DFT results

Crystal, Space group, System, experiment, Theory, Result
HfCo2Ni2Al3, P-4m2, -, -, MACE-MPA-0 (machine-learned potential), shear modulus (Hill average) 64.91 GPa; Young's modulus (Hill average) 173.0 GPa; elastic constant C11 279.4 GPa; elastic constant C12 85.79 GPa; elastic constant C13 155.1 GPa; elastic constant C33 199.9 GPa
Nb8Cu, I4/mmm, -, -, SevenNet-0 (machine-learned potential), shear modulus (Hill average) 15.46 GPa; Young's modulus (Hill average) 44.95 GPa; elastic constant C11 191.6 GPa; elastic constant C12 146.0 GPa; elastic constant C13 145.7 GPa; elastic constant C33 199.7 GPa
Ti6Tl2O, Fm-3m, -, -, DFT-PBEsol, shear modulus (Hill average) 52.11 GPa; Young's modulus (Hill average) 139.0 GPa; elastic constant C11 170.0 GPa; elastic constant C12 124.4 GPa; elastic constant C44 89.75 GPa; Poisson's ratio (Hill average) 0.334
MgPt₅Al₂, I4/mmm, -, -, PET-OMat-S (machine-learned potential), shear modulus (Hill average) 74.07 GPa; Young's modulus (Hill average) 194.8 GPa; elastic constant C11 256.0 GPa; elastic constant C12 133.4 GPa; elastic constant C13 140.7 GPa; elastic constant C33 234.7 GPa
ordered HgS₀.₂₅Se₀.₂₅Te₀.₅, I-4, -, -, Stillinger-Weber (force field), shear modulus (Hill average) 16.78 GPa; Young's modulus (Hill average) 45.22 GPa; elastic constant C11 66.42 GPa; elastic constant C12 41.53 GPa; elastic constant C13 40.65 GPa; elastic constant C33 65.28 GPa
V3FeN, Cmcm, -, -, MACE-MPA-0 (machine-learned potential), shear modulus (Hill average) 63.68 GPa; Young's modulus (Hill average) 170.3 GPa; Poisson's ratio (Hill average) 0.337; longitudinal speed of sound in a polycrystal 6.189 km/s; transverse speed of sound in a polycrystal 3.067 km/s; elastic Debye temperature 461.9 K
Ti₃VRu₄, P4/mmm, -, -, MACE-MPA-0 (machine-learned potential), shear modulus (Hill average) 96.20 GPa; Young's modulus (Hill average) 254.6 GPa; elastic constant C11 379.8 GPa; elastic constant C12 170.0 GPa; elastic constant C13 165.2 GPa; elastic constant C33 402.5 GPa
V5W4, P-3m1, -, -, PET-OMat-S (machine-learned potential), shear modulus (Hill average) 53.33 GPa; Young's modulus (Hill average) 148.3 GPa; elastic constant C11 292.8 GPa; elastic constant C12 184.3 GPa; elastic constant C13 198.4 GPa; elastic constant C33 287.1 GPa
Mg₂Zn₄S₅Te, P3, -, -, PET-OMAD-S (machine-learned potential), shear modulus (Hill average) 23.53 GPa; Young's modulus (Hill average) 62.70 GPa; elastic constant C11 97.82 GPa; elastic constant C12 51.13 GPa; elastic constant C13 40.44 GPa; elastic constant C33 102.1 GPa
TaMnAu₆, C2/m, -, -, PET-OMat-S (machine-learned potential), shear modulus (Hill average) 36.54 GPa; Young's modulus (Hill average) 101.1 GPa; Poisson's ratio (Hill average) 0.383; longitudinal speed of sound in a polycrystal 3.384 km/s; transverse speed of sound in a polycrystal 1.472 km/s; elastic Debye temperature 190.8 K
ordered Nb₀.₃Ta₀.₇, C2/m, -, "Nb0.3Ta0.7 (alloy, Im-3m): Debye temperature = 260 K (calorimetric, low-temperature specific heat)", PET-MAD-S 1.6 (machine-learned potential), shear modulus (Hill average) 28.02 GPa; Young's modulus (Hill average) 78.27 GPa; Poisson's ratio (Hill average) 0.397; longitudinal speed of sound in a polycrystal 3.405 km/s; transverse speed of sound in a polycrystal 1.409 km/s; elastic Debye temperature 180.5 K
CaMg2Hf9P3, P-3m1, -, -, MACE-MPA-0 (machine-learned potential), shear modulus (Hill average) 44.89 GPa; Young's modulus (Hill average) 117.9 GPa; elastic constant C11 160.3 GPa; elastic constant C12 66.14 GPa; elastic constant C13 87.75 GPa; elastic constant C33 143.1 GPa
Ti₃Pd₁₃, P-6m2, -, -, EAM (force field), shear modulus (Hill average) 37.56 GPa; Young's modulus (Hill average) 104.2 GPa; elastic constant C11 208.5 GPa; elastic constant C12 138.1 GPa; elastic constant C13 113.1 GPa; elastic constant C33 247.5 GPa
Rh₅CoAl₆, Cmmm, -, -, SevenNet-l3i5 (machine-learned potential), shear modulus (Hill average) 56.43 GPa; Young's modulus (Hill average) 154.8 GPa; Poisson's ratio (Hill average) 0.371; longitudinal speed of sound in a polycrystal 6.003 km/s; transverse speed of sound in a polycrystal 2.716 km/s; elastic Debye temperature 384.8 K
Cd₂GeSe₄, P1, -, -, MACE-MPA-0 (machine-learned potential), shear modulus (Hill average) 10.39 GPa; Young's modulus (Hill average) 26.88 GPa; highest zone-centre vibration of the computed cell 257.9 cm⁻¹; energy relative to the I-42m order 64.74 meV/atom; Poisson's ratio (Hill average) 0.293; longitudinal speed of sound in a polycrystal 2.675 km/s
Zr₂VSb, P4/mmm, -, -, PET-OMat-S (machine-learned potential), shear modulus (Hill average) 38.53 GPa; Young's modulus (Hill average) 103.5 GPa; elastic constant C11 165.1 GPa; elastic constant C12 93.07 GPa; elastic constant C13 68.49 GPa; elastic constant C33 198.1 GPa
V2CoAuNi8, P-4m2, -, -, MACE-MPA-0 (machine-learned potential), shear modulus (Hill average) 95.43 GPa; Young's modulus (Hill average) 248.9 GPa; elastic constant C11 347.9 GPa; elastic constant C12 130.1 GPa; elastic constant C13 157.3 GPa; elastic constant C33 318.8 GPa
Li₂CaMgF₆, R3, -, -, SevenNet-l3i5 (machine-learned potential), shear modulus (Hill average) 30.98 GPa; Young's modulus (Hill average) 77.31 GPa; elastic constant C11 100.8 GPa; elastic constant C12 36.63 GPa; elastic constant C13 28.34 GPa; elastic constant C33 76.90 GPa
Ga₆NP₄As, P3m1, -, -, DFT (r2SCAN), shear modulus (Hill average) 51.49 GPa; Young's modulus (Hill average) 129.9 GPa; elastic constant C11 159.1 GPa; elastic constant C12 63.51 GPa; elastic constant C13 43.18 GPa; elastic constant C33 197.9 GPa
Mg₅ZnS₄Te₂, P3m1, -, -, DFT-PBEsol, shear modulus (Hill average) 13.82 GPa; Young's modulus (Hill average) 37.96 GPa; elastic constant C11 71.74 GPa; elastic constant C12 39.44 GPa; elastic constant C13 36.97 GPa
YNi₃Si₂, P6/mmm, -, -, MACE-MPA-0 (machine-learned potential), shear modulus (Hill average) 85.88 GPa; Young's modulus (Hill average) 214.4 GPa; elastic constant C11 237.9 GPa; elastic constant C12 83.99 GPa; elastic constant C13 89.20 GPa; elastic constant C33 282.8 GPa
Y₂Ga₂Si₂N, I4/mmm, -, -, PET-MAD-S 1.6 (machine-learned potential), shear modulus (Hill average) 53.61 GPa; Young's modulus (Hill average) 132.4 GPa; elastic constant C11 152.4 GPa; elastic constant C12 67.66 GPa; elastic constant C13 27.26 GPa; elastic constant C33 201.6 GPa
CaZnBiSb, I4/mmm, -, -, PET-OMat-S (machine-learned potential), shear modulus (Hill average) 16.74 GPa; Young's modulus (Hill average) 44.26 GPa; elastic constant C11 69.19 GPa; elastic constant C12 37.93 GPa; elastic constant C13 30.71 GPa; elastic constant C33 46.55 GPa
Rb2AgCl, Cmcm, on the lattice of Cs2AgCl, -, DFT-PBEsol, shear modulus (Hill average) 5.00 GPa; Young's modulus (Hill average) 11.70 GPa; Poisson's ratio (Hill average) 0.170; longitudinal speed of sound in a polycrystal 2.021 km/s; transverse speed of sound in a polycrystal 1.274 km/s; elastic Debye temperature 119.8 K